HSE06 hybrid DFT predicts that LiAgFe2Te4 [I-4] has a computed minimum direct energy gap of 1.48 eV and a computed band gap with SOC of 1.28 eV.
DFT (PBEsol) gives Bi2Te3 [R-3m] a computed minimum direct energy gap of 0.23 eV. As measured, Bi2Te3 (R-3m) has a smallest direct gap of 0.18 eV.
r2SCAN meta-GGA gives Sr3LaWN5 [P21/c] a computed minimum direct energy gap of 1.96 eV.
HSE06 hybrid DFT gives Mg3ZnO4 [Cm] a computed minimum direct energy gap of 4.32 eV.
r2SCAN+rVV10 gives Rb2Li6Ca3B24F8 [P4/mmm] a computed minimum direct energy gap of 0.07 eV.
r2SCAN+U+rVV10 predicts that Ni3SnO5 [Cm] has a computed minimum direct energy gap of 2.01 eV.
r2SCAN+U+rVV10 gives PbMnZrO5 [R-3] a computed minimum direct energy gap of 1.36 eV.
HSE06 hybrid DFT gives AcInSe2 [I41/amd] a computed minimum direct energy gap of 1.23 eV.
HSE06 hybrid DFT predicts that Cu5O2(PO4)2 [P-1] has a computed minimum direct energy gap of 3.45 eV, a ρ_calc of 4.47 g/cm^3 and a formation energy ΔEcp relative to the most competing phases of -4 meV per atom.
HSE06 hybrid DFT predicts that rutile-type ZrO2 [P42/mnm] has a computed minimum direct energy gap of 5.24 eV. Experiment gives ZrO2 (monoclinic, P21/c) a smallest direct gap of 5.3 eV (electron energy loss spectroscopy).
HSE06 hybrid DFT predicts that AlCO2N [C2/c] has a computed minimum direct energy gap of 3.24 eV.
r2SCAN+rVV10 gives LaGeO2(PO4) [P21/c] a computed minimum direct energy gap of 4.68 eV.